YCuAs (space group P63/mmc)
functional: DFT-LDA
density of electronic states g(E) within roughly 0.2 eV on either side of the Fermi level: 0.579 states/eV per atom

B2 CoSi
functional: LDA (VWN)
net magnetization: 0.2 Bohr magnetons per atom

ordered Sn0.1Si0.3Ge0.6 (space group Cm)
functional: hybrid DFT (HSE06)
remark: without LO-TO splitting
highest Γ-point phonon frequency: 406 cm^-1

RbLi2Bi (space group Fm-3m)
functional: DFT (PBEsol)
remark: without LO-TO splitting
highest Γ-point phonon frequency: 218 cm^-1

MgZrTa (space group Cmme)
functional: DFT (PBEsol)
theoretical energy gap: 0.0 eV

Sc3MgGa2 (space group P4/mmm)
functional: DFT (PBEsol)
density of electronic states g(E) within roughly 0.2 eV on either side of the Fermi level: 0.647 states/eV per atom
modulus of rigidity (Hill average): 36.87 GPa
E_Hill: 94.19 GPa
c11: 90.86 GPa
c12: 63.56 GPa
c13: 60.88 GPa

Cu3RhAl4 (space group Im-3m)
functional: DFT (PBEsol)
density of electronic states g(E) within roughly 0.4 eV on either side of the Fermi level: 0.229 states/eV per atom
modulus of rigidity (Hill average): 59.95 GPa
E_Hill: 159.2 GPa
highest zone-center phonon frequency of the computed cell: 341.0 cm^-1
Hill-averaged Poisson ratio: 0.328

Rb2NaInI4 (space group P2/m)
functional: WC
theoretical energy gap: 2.6 eV

TaNi2 (space group Immm)
functional: DFT (PBEsol)
formation enthalpy: -0.3 eV/atom

TiMoNi (space group Fmmm)
functional: DFT (PBEsol)
formation enthalpy: -0.2 eV/atom

Cs2CaCl2I2 (space group I4/mmm), uniaxial strain ∥ [100]: -1.5%
functional: MACE-MPA-0 (machine-learned potential)
volume: 42 Å³/atom

Sc2NbZn (space group P4/mmm), (100)-plane biaxial strain: -3.6%, cell clamped out of plane
functional: DFT (r2SCAN)
density of electronic states g(E) within roughly 0.2 eV on either side of the Fermi level: 0.784 states/eV per atom
average Fermi velocity: 3.398 10⁵ m/s
E_strain: 37.33 meV/atom
average of the two in-plane principal stresses (tension taken as positive): -9.085 GPa

WPt2Al (space group P4/mmm)
functional: DFT (r2SCAN)
bulk modulus B: 259 GPa

ordered Mg0.25Cd0.5Zn0.25Te (space group Amm2)
functional: DFT (r2SCAN)
theoretical energy gap: 1.5 eV

ordered Sc0.5Ga0.5N (space group P1)
functional: TM
formation enthalpy: -1.0 eV/atom

FrCdI2Cl (space group P4/mmm)
functional: LDA+SOC
transverse sound velocity v_t of the polycrystalline aggregate: 1.534 km s⁻¹
Θ_D (elastic): 156.0 K

K2TiCl2I4 (space group C2/m)
functional: r2SCAN+D3(BJ)-ATM
remark: doubtful
low-frequency dielectric constant: 12

MoAs2 (space group C2/m), (001)-plane biaxial strain: +1.6%, cell clamped out of plane
functional: DFT (r2SCAN)
lowest optical phonon frequency at Γ (imaginary shown as negative): 136.9 cm^-1

Sr2MgAu (space group Amm2)
functional: DFT (PBEsol)
remark: without LO-TO splitting
highest Γ-point phonon frequency: 228 cm^-1

tetragonal rutile VO2
functional: r2SCAN+SOC
density of electronic states g(E) within roughly 0.2 eV on either side of the Fermi level: 0.459 states/eV per atom
highest spin magnetic moment among all atomic sites: 1.113 μB
max. abs. orbital moment on a single atom: 0.022 μB

MgPbCdCuTe4 (space group P2/m)
functional: hybrid DFT (HSE06)
remark: without LO-TO splitting
highest Γ-point phonon frequency: 300 cm^-1

RbMgBi (space group P4/nmm), (110)-plane biaxial strain: -2.25%, cell clamped out of plane
functional: B1WC
lowest optical phonon frequency at Γ (imaginary shown as negative): 52.94 cm^-1

Sr2ScAuO6 (space group Fm-3m), with the lattice vectors of Ba2ScAuO6
functional: DFT-LDA
orientationally averaged electronic relative permittivity ε_r,∞: 6.233
zero-frequency electronic refractive index (directional average): 2.497
extraordinary minus ordinary refractive index: 0.000

CdZn2SeTe2 (space group P3m1)
functional: hybrid DFT (HSE06)
theoretical smallest direct gap: 1.072 eV
directional harmonic mean hole mass ⟨1/m_h*⟩⁻¹: 0.276 m₀

MoIr2Al (space group P4/mmm)
functional: DFT-LDA
density of electronic states g(E) within roughly 0.2 eV on either side of the Fermi level: 0.293 states/eV per atom
average Fermi velocity: 6.988 10⁵ m/s

YAu2AgGa2 (space group P-3m1)
functional: DFT (PBEsol)
electron-phonon resistivity at 300 K: 30 μΩ cm

CsNaTeBr4Cl2 (space group C2)
functional: rSCAN
remark: doubtful: it includes the strain energy of another functional's geometry
formation enthalpy: -1.3 eV/atom

Na2MgC2O6 (space group R-3m)
functional: hybrid DFT (HSE06)
volume: 11 Å³/atom
experimental value: Na2MgC2O6 (R-3): volume = 10.52 Å³/atom (diffraction)

MgGaAlSeS2Te (space group P1), (001)-plane biaxial strain: +1.6%, cell clamped out of plane
functional: HSE12
theoretical smallest direct gap: 3.242 eV
E_strain: 3.392 meV/atom
average of the two in-plane principal stresses (tension taken as positive): 1.287 GPa

IrAs2 (space group P21/c), with the lattice vectors of CoAs2
functional: hybrid DFT (HSE06)
theoretical smallest direct gap: 1.767 eV

Ti3Mo2WGe2Si (space group Amm2)
functional: WC
density of electronic states g(E) within roughly 0.4 eV on either side of the Fermi level: 0.777 states/eV per atom

Al5AgSe8 (space group F-43m)
functional: SCAN+rVV10
directional harmonic mean hole mass ⟨1/m_h*⟩⁻¹: 0.759 m₀